First-principles data

With PET-OMAD-S (machine-learned potential), we obtain for K4ZnP2 (R-3m) a volume per atom of 33 Å^3/atom. As measured, it has a volume of 34.53 Å³/atom (diffraction).

Calculations on rock-salt ScS (+0.75% uniaxial strain along [110]) with GGA-PBEsol yield a volume per atom of 17 Å^3/atom. In experiments on unstrained ScS (Fm-3m), the volume is 17.23 Å³/atom (diffraction).